Calculated properties

Within LDA, TiTaNbC3 in Imm2 is found to have an average volume per atom of 10.4 Å^3/atom.
Within HSE06, monoclinic LaHfSiB3O10 in Pc is found to have a calculated Eg^dir of 6.46 eV, a density of 5.63 g/cm3 and a signed distance to the hull of all other phases (positive above) of 79 meV/atom.
Within r2SCAN+rVV10, NbGe2 in P6222 is found to have a density of 8.22 g/cm3, a cohesive energy of the solid of 5.33 eV per atom and a Fermi-level density of states of 0.468 per eV per atom. Measurements on it find a density of 8.295 g/cm³ (CrSi2 type, X-ray density).
Within HSE06, monoclinic Cu2GaAlO4 in Pc is found to have a calculated Eg^dir of 1.47 eV, a calculated electronic band gap Eg with SOC included of 1.41 eV, a density of 5.19 g/cm3 and a signed distance to the hull of all other phases (positive above) of 145 meV/atom. Experiment gives CuAl0.5Ga0.5O2 (alloy, R-3m) a band gap of 2.84 eV (optical absorption).
Within r2SCAN, monoclinic sodium zinc orthosilicate in Pc is found to have a density of 3.39 g/cm3, a signed distance to the hull of all other phases (positive above) of -19 meV/atom and a cohesive energy of the solid of 4.79 eV per atom. Experiment gives it a density of 3.4 g/cm³ (single crystal).
Within G0W0 with spin-orbit coupling, LiSnAsTe in I212121 is found to have a calculated band gap Eg of 1.63 eV.
trigonal Ta3Hg2C2 in P-3m1 was studied in r2SCAN, where its average volume per atom equals 14.9 Å^3/atom.
the cubic Ta24Os5Ir3 (312) surface in Im-3 was studied in PBEsol, where its specific surface energy equals 3.27 J/m².
Within r2SCAN, GaRh3O6 in R3 is found to have a heat of formation of -1.17 eV per atom.
Ac3GaN4 in Pnma was studied in HSE06, where its calculated Eg^dir equals 2.60 eV.
Within r2SCAN, the (10-12) surface of Ta3C in P63/mmc is found to have a work function of 4.12 eV.
trigonal Hf3Ge2N2 in P-3m1 was studied in r2SCAN, where its average volume per atom equals 14.8 Å^3/atom.
Pb3Bi24ThTe12Se12S4 in Cm was studied in r2SCAN+rVV10, where its density equals 7.90 g/cm3 and its signed distance to the hull of all other phases (positive above) equals 49 meV/atom.
CoS in F-43m was studied in PBEsol, where its average volume per atom equals 14.6 Å^3/atom. In experiments on CoS (P63/mmc), the volume is 12.66 Å³/atom (diffraction).
Y4Fe2O9 in P21/c was studied in r2SCANh (remark: the magnetic order is undecided), where its maximum atomic magnetic moment μ_max equals 3.70 Bohr magnetons, its magnetic polarization J equals 0.00 T and its energy gain of the FM state over the most stable alternative spin configuration equals -78 meV per magnetic atom.
Within PBEsol, the orthorhombic YPd2Si (110) surface in Pnma is found to have a specific surface energy of 1.53 J/m².
Within r2SCAN, the tetragonal Cu3S2 (301) surface in P-42_1m is found to have a specific surface energy of 0.47 J/m².
the tetragonal LiHg2InTe4 (110) surface in I-42m was studied in r2SCAN+rVV10, where its specific surface energy equals 0.34 J/m².
Within r2SCAN+rVV10, V2Mn3As3 in P63/mcm is found to have a density of 6.85 g/cm3, a signed distance to the hull of all other phases (positive above) of 111 meV/atom, a cohesive energy of the solid of 4.07 eV per atom and a Fermi-level density of states of 0.39 per eV per atom.
the beta-silver gallium oxide (320) surface was studied in r2SCAN (remark: may be polar), where its specific surface energy equals 1.02 J/m².
Within r2SCAN+rVV10, tetragonal CsTa8Si2Te8 in P422 is found to have a net magnetic moment μ of 0.00 Bohr magnetons per atom.
rhombohedral RbAc6P5Te2 in R-3m was studied in r2SCAN, where its density equals 6.40 g/cm3, its signed distance to the hull of all other phases (positive above) equals 26 meV/atom and its cohesive energy of the solid equals 4.83 eV per atom.
cubic potassium nitrate in P4_332 was studied in r2SCAN+rVV10, where its average volume per atom equals 35.9 Å^3/atom. As measured, KNO3 (R3m) has a volume of 15.04 Å³/atom (123 K, diffraction).
cubic neodymium oxide in Ia-3 was studied in r2SCAN, where its heat of formation equals -3.62 eV per atom. Experimentally, Nd2O3 (hexagonal, P-3m1) has a formation enthalpy of -432.4 kcal/mol (298.15 K).
Within r2SCAN, Sc4V6C9 in C2/m is found to have a heat of formation of -0.61 eV per atom.
YAG garnet was studied in r2SCAN, with faces that a learned potential relaxed and DFT didn't, where its E_form of a 5 nm particle from MLFF-relaxed slabs not re-relaxed in DFT equals -3.401 eV per atom.
monoclinic HfNbO4 in C2/m was studied in r2SCAN, where its calculated Eg^dir equals 0.69 eV.
Within r2SCAN+rVV10, CsRh14Te2 in P4/mmm is found to have a bulk modulus B of 114 GPa.
Within r2SCAN+rVV10, Rb4NaLi3O4 in Cm is found to have a net magnetic moment μ of 0.00 Bohr magnetons per atom.
The point defect H_i in orthorhombic lithium antimonate in Pnna was studied in the study of a defect in DD-RSH-CAM (with r2SCAN+rVV10's lattice and size correction), where its DD-RSH-CAM defect formation energy of the +1 hydrogen interstitial at the valence band edge (relative to gaseous H2) equals -3.91 eV.
monoclinic Ba5SrMg2Si4O16 in P2/c was studied in NEVPT2, where its Ni²⁺ ³A_2 → ³T_2 transition energy equals 0.80 eV, its Ni²⁺ ³T_1(F) absorption band energy equals 1.42 eV and its energy of the ³T_1(³P) absorption band of Ni²⁺ equals 3.10 eV.
Within r2SCAN, cubic V2MoO7 in Pa-3 is found to have a shear modulus μ of 37 GPa and an elastic modulus of 97 GPa.